First-principles data

Within DFT (r2SCAN), RuPdP [P4/nmm] (same cell size and shape as CoPdP) is found to have a mean distance to the nearest neighbour of 2.210 Å and a mean distance from the Ru site to its 4 nearest neighbours of 2.259 Å.

In the lab, AuCu3 (Pm-3m) shows a volume of 13.08 Å³/atom (diffraction). Within hybrid DFT (HSE06), AuCu3 [P63/mmc] is found to have a volume of 13.4 Å³ per atom.